chalcopyrite CuGaSe2 in I-42d by MACE-MPA-0+D3(BJ) (machine-learned potential) (remark: without LO-TO splitting) → highest optical phonon frequency at Γ 240 cm-1 [measured: highest zone-centre phonon = 257 cm⁻¹ (polarised infrared reflectivity)]
SnPtS₄ in P2/m, #10 by SevenNet-l3i5+D3(BJ) (machine-learned potential) → E_f -0.49 eV atom⁻¹
Rb₂ScAgBr₆ in I4/mmm, #139 by HSE06 → calculated energy gap 4.16 eV
AuGa2 in P4/mmm by PBEsol → mean density of states in a window of roughly ±0.2 eV centred on E_F 0.317 states/eV per atom
ZrSi2O6 in C2, +2% uniaxial strain along [100] by HSE06@PBE → calculated smallest valence-to-conduction band gap at the same k-point 7.061 eV
Ag₅Ti₂F₁₃ in C2/m, #12, +1.5% equibiaxial strain in (001), other strain components zero by HSE06 → calculated energy gap 3.68 eV
HfTi₃O₈ in C2/m, #12, (100) biaxial strain, ε = -1% by PET-MAD-S 1.6 (machine-learned potential) → cell volume per atom 10.8 A^3/atom
B2NP in P-6m2 by rev-vdW-DF2 → lowest ω_opt(Γ) (< 0 if imaginary) -227.0 cm-1
MgZnO₂ in P3m1, #156, (0001) biaxial strain, ε = +2% by PBEsol (remark: without LO-TO splitting) → highest optical phonon frequency at Γ 518 cm-1
Fe₂AlO₄ spinel by AM05 → mean density of states in a window of roughly ±0.4 eV centred on E_F 0.456 states/eV per atom, spin polarisation in the vicinity of the Fermi level -65.77 %, max. atomic spin moment m_s 3.819 Bohr magnetons
Mn₂CoAgSb₂ in R3m, #160, constrained to the Mn₂CoCuSb₂ lattice by PBEsol → net magnetization 1.33 μB/atom
In₂GaP₃ in P3m1, #156, constrained to the In₂GaAs₃ lattice by PET-OMAD-S (machine-learned potential) → bulk modulus 39 GPa
In₃PAsSb in Cm, #8, -1.5% uniaxial strain parallel to [100] by SevenNet-0 (machine-learned potential) → total energy per atom referenced to zero strain 0.964 meV/atom, uniaxial stress σ (positive in tension) -0.670 GPa
cubic BaZrO3 in Pm-3m, +4.5% biaxial strain in the (001) plane by rigid-ion Morse (force field) → cell volume per atom 15.9 A^3/atom [measured: unstrained BaZrO3 (Pm-3m): volume = 14.73 Å³/atom (diffraction)]
monoclinic CsHSO₄, (100) biaxial strain, ε = -1% by PBE → cell volume per atom 17.4 A^3/atom [measured: unstrained CsHSO4 (P21/c): volume = 16.34 Å³/atom (diffraction)]
YSc₂N₃ in P3̄m1, #164 by LDA (remark: without LO-TO splitting) → highest optical phonon frequency at Γ 626 cm-1